Simulation summary

HSE06@PBE gives Au2BiAsO8 in C2 a theoretical direct band gap of 2.525 eV. GW (G₀W₀@PBE) gives wurtzite aluminum nitride in P63mc a theoretical direct band gap of 5.499 eV. In experiments on it, the band gap is 6.2 eV (2H, direct). LDA gives an ultrathin sheet of zirconium(IV) sulfide (+4% uniaxial strain along the shortest lattice vector) a theoretical direct band gap of 1.289 eV. PBEsol+D3(BJ) predicts that InTe in C2/m (-1.5% biaxial strain in the (001) plane) (remark: doubtful: the gap is so narrow that the bands may be crossed or inverted) has a theoretical direct band gap of 0.205 eV. In the lab, unstrained InTe (tetragonal TlSe-type, I4/mcm) shows a band gap of 0.4 eV (77 K, scanning tunnelling spectroscopy). SCAN predicts that TiSi2O6 in C2 (lattice parameters set to SnSi2O6 values) has a theoretical direct band gap of 4.938 eV. PBEsol gives GeSi5N8 in R-3m (at 9 GPa) a theoretical direct band gap of 2.473 eV. HSE06 gives bismuth niobate in Cmmm a theoretical direct band gap of 2.399 eV. Experiment gives BiNbO4 (P-1) a band gap of 3.36 eV (powder, diffuse reflectance). PBE predicts that Sc3TaO7 in C2221 (under biaxial strain of +2% in the (001) plane, other dimensions fixed) has a theoretical direct band gap of 3.397 eV. LDA predicts that stishovite (silicon dioxide) in P42/mnm has a theoretical direct band gap of 5.170 eV. In the lab, it shows an optical gap of 8.75 eV (single crystal, 290 K, optical absorption threshold). PBE0@PBE predicts that NaNF6 in Fm-3m has a theoretical direct band gap of 5.162 eV. LDA predicts that Tl2BiAsSnS6 in P3 has a theoretical direct band gap of 0.830 eV. PBE gives NaLi7O4 in Cm a theoretical direct band gap of 4.339 eV.